DFT results

According to SCAN+rVV10, the (11$\bar{2}$0) facet of Ga$_{2}$Al$_{2}$NP$_{3}$ in #156 (9.2 Å film) (remark: doubtful: it includes the strain energy of another functional's geometry) has a surface energy γ of 0.57 J/m^2.

According to PET-OMat-S (machine-learned potential), Ag$_{4}$AlGa in #150 has a formation energy per atom of -0.07 eV/atom.

According to r²SCAN, a (100)-oriented film of ScNiC$_{2}$ (about 8 Å thick) has a vacuum work function of 3.77 eV.

According to r²SCAN, the (11$\bar{2}$0) facet of PdTe (palladium monotelluride) in #160 (16.6 Å film) has a ⟨d$_{NN}$⟩ of 2.671 Å, a slab thickness between the outermost nuclei of 15.12 Å and a shortest interatomic distance of 2.634 Å.

At the r²SCAN level, Al on the Ni site in Mg$_{2}$Ni$_{3}$B in #166 (1 in 12) shows an average DOS within approximately ±0.4 eV of the Fermi level of 0.393 states/eV per atom.

According to GGA-PBEsol, neutral antisite Nb on the Ir sublattice in Nb$_{2}$Mo$_{4}$IrAl in #6 (32-atom cell, from the pure elements) has a formation enthalpy of 1.07 eV.

At the TM level, a neutral C interstitial defect in SrRh$_{6}$As$_{4}$ in #187 (33-atom cell) shows an average DOS within approximately ±0.4 eV of the Fermi level of 0.488 states/eV per atom.

According to r2SCAN+D3(BJ), a neutral O vacancy defect (site 2 of 4) in Na$_{4}$TiO$_{4}$ (sodium orthotitanate) in #2 (36-atom cell, from the pure elements) has a formation enthalpy of 6.18 eV.

According to WC, RbKAg$_{2}$Te$_{2}$ in #164 (remark: doubtful: it includes the strain energy of another functional's geometry) has a formation energy per atom of -0.62 eV/atom.

At the r²SCAN level, Rb4Cd2PbSn in Amm2 shows an incompressibility of 13 GPa.

According to LDA, MgZn$_{4}$Se$_{4}$Te in #44 has a calculated E$_{gap}$ of 1.07 eV.

At the r2SCAN+D3(BJ) level, Ti$_{3}$Br$_{5}$Cl in #8 shows an atomic volume of 22.0 Å^3/atom.

At the HSE level, the (100) facet of Fe$_{4}$Pt$_{3}$Pd$_{2}$ in #12 (8.0 Å film) (remark: doubtful) shows a spin polarisation in the vicinity of the Fermi level of -32.05 %.

According to r²SCAN, Zr$_{2}$S in #164 has a second-order elastic constant C$_{33}$ of 202.7 GPa, a second-order elastic constant C$_{44}$ of 75.61 GPa, a ν$_{H}$ of 0.315, a v$_{L}$ (polycrystal) of 5.831 km s⁻¹, an aggregate shear-wave velocity V$_{S}$ of 3.031 km s⁻¹ and an elastic Debye temperature θ$_{D}$ of 370.0 K.

At the GGA-PBEsol level, the (10$\bar{1}$0) facet of Ba$_{2}$Al in #189 (15.2 Å film) shows an average DOS within approximately ±0.2 eV of the Fermi level of 1.150 states/eV per atom.

Experiment gives GdTaO4 (P2/c) a volume of 12.61 Å³/atom (diffraction). According to MACE-MPA-0 (machine-learned potential), M-gadolinium tantalate has an atomic volume of 13.0 Å^3/atom.

According to PET-OMat-S (machine-learned potential), S substituting for As (site 1 of 2) in In4NAs3 in Amm2 (1 in 12) has a ΔE$_{sub}$ of -0.91 eV.

At the PET-OMat-S (machine-learned potential) level, NaVF$_{4}$ in #14 shows an atomic volume of 13.8 Å^3/atom.

According to r²SCAN, the (010) surface of LaCoC2 in Amm2 (11.3 Å film) has a ⟨d$_{NN}$⟩ of 1.835 Å, a slab thickness between the outermost nuclei of 9.975 Å and a shortest interatomic distance of 1.305 Å.

According to BEEF-vdW, the (010) surface of CaPtAl in Pbcm (7.5 Å film) (remark: doubtful) has an average DOS within approximately ±0.2 eV of the Fermi level of 0.461 states/eV per atom.

According to r2SCAN+D3(BJ), a neutral K vacancy defect (10-fold site) in K$_{5}$AuO$_{2}$Te in #123 (36-atom cell) has a net spin magnetic moment per cell of 1 μB and a maximum spin magnetic moment on a single atom of 0.115 μB.

At the r²SCAN level, Mo$_{2}$CoNi in #123 shows a unit cell dimension a of 3.733 Å and a lattice parameter c of 3.715 Å.

According to r²SCAN, the (001) facet of Sc$_{5}$CN$_{4}$ in #87 (9.0 Å film) has a ⟨d$_{NN}$⟩ of 2.206 Å, a slab thickness between the outermost nuclei of 6.821 Å and a shortest interatomic distance of 2.179 Å.

According to HSEsol, the (110) facet of Pb$_{3}$ZnSTe$_{3}$ in #38 (10.3 Å film) (remark: doubtful: it includes the strain energy of another functional's geometry) has a surface energy γ of 0.38 J/m^2.